DFT results

Calculations on a free-standing 2D crystal of HfSnTe3S [#6] (number of layers: 2) with r2SCAN+rVV10 (remark: doubtful) yield a work function of 5.51 eV.
Calculations on the (100) surface of YTiSi [P4/nmm] (8.1 Å film) with BLYP (remark: doubtful) yield a work function of 2.52 eV.
Calculations on a (010)-oriented surface of ScNbGa2Sb2 [#38] (3.9 Å thick layer) with DFT (PBE) yield a work function of 4.34 eV.
Calculations on a (110)-oriented surface of Heusler LiAg2Sn [#225] (9.3 Å thick layer) with DFT (PBE) yield a work function of 4.10 eV.
Calculations on a (100)-oriented surface of titanium monoaluminide [#129] (9.8 Å thick layer) with r2SCAN meta-GGA yield a work function of 3.47 eV.
With DFT (PBEsol), we obtain for a (110)-oriented surface of Fe2CoPd [#123] (7.6 Å thick layer) a work function of 4.80 eV.
With SCAN, we obtain for the point defect Cl_Se (6-fold site) in a sheet of dibismuth triselenide (with 4.76% chlorine and +1% equibiaxial strain in the sheet plane) a work function of 4.43 eV.
With DFT-LDA, we obtain for the (10-10) surface of sudburyite (PdSb) [P63/mmc] (3.5 Å film) a work function of 5.24 eV.
Calculations on the (11-20) surface of CoNiGeSi3 [R3m] (5.8 Å film) with r2SCAN+SOC yield a work function of 4.90 eV.
Calculations on a free-standing 2D crystal of BiTaS4 [#8] (number of layers: 2) with r2SCAN meta-GGA (remark: doubtful: the cells may differ in a second way, such as a distortion that only some of them made, so their differences needn't come from the stated change) yield a work function of 6.36 eV.
With DFT (PBE), we obtain for a slab model of the (111) surface of Ni3Fe (t ≈ 8 Å, outermost Ni atoms replaced with Co) a work function of 5.00 eV.
With DFT (PBE), we obtain for a (10-10)-oriented surface of Fe2P-type Pt2Ge (5.9 Å thick layer) a work function of 5.08 eV.
Calculations on a (110)-oriented surface of VFeCoAl [#216] (4.0 Å thick layer) with DFT-LDA yield a work function of 4.87 eV.
With PW91, we obtain for a (100)-oriented surface of LaIr2As2 [#129] (8.7 Å thick layer) a work function of 4.01 eV.
With DFT (PBEsol), we obtain for the (110) surface of WP2 [C2/m] (11.6 Å film) a work function of 4.96 eV.
Calculations on a slab model of the (10-10) surface of cobalt metal (t ≈ 11 Å, outermost Co atoms replaced with Ru) with DFT (PBE) yield a work function of 4.88 eV.
Calculations on the (100) surface of PdSe2 [Pa-3] (6.2 Å film) with DFT (PBE) yield a work function of 5.01 eV. As measured, PdSe2 (puckered pentagonal layered, Pbca) has a work function of 4.88 eV (film, 20 layers, Kelvin probe force microscopy).
Calculations on a (001)-oriented surface of rock-salt indium mononitride (4.6 Å thick layer) with DFT (PBE) yield a work function of 4.13 eV.
Calculations on the (10-10) surface of hexagonal ReB2 [P63/mmc] (5.0 Å film) with DFT (PBE) yield a work function of 4.63 eV.
Calculations on a (10-11)-oriented surface of IrPd [#166] (4.8 Å thick layer) with DFT (PBE) yield a work function of 5.19 eV.
Calculations on a sheet of Zr2TeSe3 with DFT (PBEsol) yield a work function of 5.10 eV.
Calculations on the (010) surface of costibite CoSbS [Pmn21] (9.6 Å film) with r2SCAN meta-GGA yield a work function of 4.32 eV.
With optB88-vdW, we obtain for the (110) surface of B2 PtAl [Pm-3m] (15.3 Å film) a work function of 4.94 eV.
Calculations on a slab model of the (100) surface of WGeSi (t ≈ 8 Å, outermost Ge atoms replaced with C) with DFT (PBE) yield a work function of 4.76 eV.